Calculated properties

| formula | symmetry | case | method | result |
|---|---|---|---|---|
| Lu$_3$O$_3$ICl$_2$ | #12 | - | HSE | theoretical energy band gap 5.5 eV |
| CsPdPb4 | I4/mcm | - | r²SCAN | mean atomic volume 36 Å³/atom |
| AgPa(BO$_3$)$_2$ | #148 | - | r²SCAN | ΔE$_f$ -2.6 eV/atom |
| KOCN | Ima2 | - | r²SCAN | ΔE$_f$ -1.1 eV/atom |
| CaN | #12 | - | HSE | ΔE$_f$ -0.7 eV/atom |
| PO2 | Cm | - | r2SCAN+rVV10 | bulk modulus B$_0$ 50 GPa |
| Na$_8$Li$_{25}$F$_{33}$ | #2 | - | r2SCAN+rVV10 | ΔE$_f$ -3.1 eV/atom |
| RaAg$_4$Sn$_2$Sb$_2$ | #139 | - | r2SCAN+rVV10 | total magnetic moment per atom 0.0 μB/atom |
| KF$_2$ | #139 | - | r2SCAN+rVV10 | total magnetic moment per atom 0.0 μB/atom |
| Lu$_2$OsO$_5$ | #12 | - | r²SCAN | total magnetic moment per atom 0.1 μB/atom |
| LiCu3Se3 | R-3m | pH: 7 | a Pourbaix diagram (r2SCAN+rVV10, with tabulated energies of ions and oxides) | ΔG$_{pbx}$ (pH 7, 1.23 V) 2.17 eV/atom; fraction of atoms, not counting oxygen and hydrogen, that pass into solution or the gas phase at pH 7 and a potential of 1.23 V 57 %; volume ratio of oxygen-containing solid products to the parent phase at pH 7 and 1.23 V 0.5 |
| Nb3Ni2Si3 | Cmcm | no spin | GGA-PBE | calculated density 7.06 g cm⁻³; cohesive energy 6.24 eV/atom; density of states at the Fermi energy 0.51 per eV per atom |
| Cs7Na5Ce4F24 | P21 | - | r2SCAN+U | mean atomic volume 19 Å³/atom |
| L21 Mn$_2$VSi | - | - | r²SCAN | mean atomic volume 11 Å³/atom |
| Th$_2$O$_2$NH | #115 | - | r²SCAN | mean atomic volume 15 Å³/atom |
| CaH(BH4) | Pmn21 | - | HSE | theoretical direct gap E$_g$^dir 4.96 eV |
| Ca3La3Sb4 | Pmc21 | - | r²SCAN | mean atomic volume 34 Å³/atom |
| MoO(OH) | #31 | - | r²SCAN | maximum magnetic moment on an individual atom 1.39 μ_B; saturation magnetization 0.00 T; energy gain of the FM state over the most stable alternative spin configuration -324 meV per magnetic atom |
| ordered Cs$_{1.5}$K$_{0.5}$S | #44 | - | r²SCAN | theoretical energy band gap 1.2 eV |
| ordered Ba$_{0.5}$Sr$_{0.5}$TaO$_3$ | #123 | - | r²SCAN | bulk modulus B$_0$ 198 GPa |
| CsPSO6 | P21/m | - | r2SCAN+rVV10 | ΔE vs. competing phases 61 meV/atom |
| Bi$_2$Th$_3$O$_8$I$_2$ | #166 | - | r2SCAN+rVV10 | mean atomic volume 19 Å³/atom |
| MnFeSiO$_4$ | #62 | - | r2SCAN+U | theoretical energy band gap 2.7 eV |
| CaFe2Co2B4 | P-4 | no spin | r²SCAN | ΔE$_f$ -0.3 eV/atom |